DFT results

Formula  Symmetry  Method  Volume [Å³ per atom]  measured
tetragonal B4Y  P4/mbm  revPBE  10.3  volume = 10.16 Å³/atom (diffraction)
NaClO3  P213  rev-vdW-DF2  14.2  volume = 14.05 Å³/atom (diffraction)
orthorhombic C2LaNi  Amm2  HSE06+D3  13.3  -
cubic AlSb  F-43m  PBEsol  29.2  volume = 28.86 Å³/atom (diffraction)